DFT results

VASP (HSE06, coarse mesh) predicts that strained Ga3InAs4 with ε = +1.35% has a log₁₀ of the direct h-h-e Auger–Meitner coefficient C_p of -28.07 cm⁶/s and an energy offset of the lowest satellite valley (X or L) of 0.582 eV.
RPBE gives the (11-21) facet of ZrMoP (P-62m) (remark: on the ZrP side of (11−21), nearest to Mo) a dissociative adsorption barrier of gas-phase N2 (RPBE) of 0.07 eV and a RPBE energy of N2 fragments coadsorbed on neighboring sites of -2.16 eV.
r²SCAN gives Al2O3: the α-Al2O3(0001) surface with 2 Cl and 2 H added, structure 08b7dd an E_rel (start = 0) of 0.01 eV.
PBEsol predicts that TbNi2B6 (Immm) has a formation energy per atom of -0.42 eV per atom.
RPBE harmonic vibrations gives Au3Cu/Pt/Au(111) at 200 °C a wavenumber of the C–O stretching vibration of CO adsorbed atop of 2067 cm-1.
r²SCAN gives ThRuP (I41md) a mean atomic volume of 19.8 A^3/atom.
VASP (HSE06 single points, Freysoldt) gives 3-fold V_O beside both dopants in (Ti, Y) co-doped polar HfO2 with Δμ(O) = −4.5 eV (remark: Fermi level 2 eV below the conduction edge) a formation energy of the defect of 1.87 eV.
r²SCAN+rVV10 predicts that the (100) facet of La4In (I4/m) has a surface energy per unit area of 0.98 J m-2.
VASP (mBJ) predicts that 1e15 cm⁻³ doped GaP of thickness 1 µm (remark: an upper limit) has a base-10 logarithm of the tunnel current density at breakdown of -20 A/cm².
PET-MAD, on a structure that it relaxed and DFT didn't predicts that the (210) surface of MgPtP (Pnma) has a ΔE_ads of H* (MLFF energy, MLFF-optimised geometry) of -0.33 eV, an E_ads(OH) from MLIP relaxation of -0.89 eV and a MLP-predicted E_ad of H minus that of OH on the MLP-relaxed structure of 0.56 eV.
r²SCAN predicts that cesium hexafluorostannate (P-3m1) has a magnetization M of 0.00 μ_B/atom.
r²SCAN-D4 predicts that the CBr2(CN)2 model has a lattice binding energy of 63.4 kJ mol⁻¹ and a volume occupied by one mole of 88.7 cm³/mol.
PBE predicts that LiW2P3 (P63/mmc) (no spin) has a formation energy per atom of -0.47 eV per atom.
r²SCAN+rVV10 predicts that the (310) surface of TlBePS4 (I-4) (remark: perhaps lowered by a distortion) has a surface energy per unit area of 0.31 J m-2.
G0W0@r²SCAN predicts that NeArAs4O6 (Cm) has a theoretical electronic energy gap E_g in the G0W0 approximation of 6.59 eV.
PBE predicts that H in Mo with 10 ppm Sc at 250 °C and +0.8 GPa (remark: positive pressure is hydrostatic tension) has a migration barrier of 0.119 eV and a trap binding energy (E_B) of 0.264 eV.
r²SCAN gives the (112) facet of NbIrGe (Pnma) a workfunction of 4.69 eV.
HSE06 predicts that DyBi3O6 (R-3) (remark: 4f levels left out) has a theoretical energy band gap of 3.48 eV.
PBEsol, on the structure from r²SCAN gives α-PbO2-type germanium dioxide a clamped-ion dielectric permittivity within GGA-PBEsol of 4.51. Measurements on GeO2 (P42/mnm) find an electronic permittivity of 4.4 (along c).
Our DFT code (LDA) gives the −1.65%-strained AlN/GaN heterojunction with a 14 ML barrier, a top contact of HfN and In incorporated in channel plane 4 (remark: planes in order from the GaN) a 2DEG sheet density of 43.5 10¹²/cm², an average potential barrier height of 1.45 eV, a buckling height of the least buckled nitride plane of 0.56 Å, a depth of the two-dimensional electron gas of 7.44 Å and a subband level spacing ΔE_sub of 1.06 eV.
VASP (PBEsol) gives WS2 (dopant: Nb, doping density: 10^18/cm³, growth: 900 °C at anion share 0) a log₁₀ of the hole density in cm⁻³ of 17.55 and a supersaturation of the dopant of -0.898 eV.
r²SCAN+rVV10 gives BaSbO2I (Cmcm) a formation energy per atom of -2.11 eV per atom.
Our DFT code (PBE) predicts that TiC on GaN with an interlayer of ten aluminum nitride planes followed by two gallium nitride planes (strain −1%, indium in plane no. 3 of the channel) (remark: planes in order from the GaN) has a 2DEG sheet density of 10.7 10¹²/cm², an average potential barrier height of 2.33 eV, a buckling height of the least buckled nitride plane of 0.60 Å, a depth of the two-dimensional electron gas of 5.98 Å and a subband level spacing ΔE_sub of 1.01 eV.
Our DFT code (PBEsol) gives MgO: MgO with 2 B, 1 C and 2 O added, and 2 Mg removed, structure d3b9c0 an E_rel (start = 0) of -12.02 eV.